Computed values

AsPO4 (I41/a, #88) (at 6 GPa) was studied in HISS, where its atomic volume equals 9 Å3/atom. Experiment gives AsPO4 (Pnma) at ambient pressure a volume of 12.71 Å³/atom (diffraction).
ordered MnPt5As0.5P0.5 (I4/mmm, #139) (no spin) was studied in HISS, where its atomic volume equals 15 Å3/atom.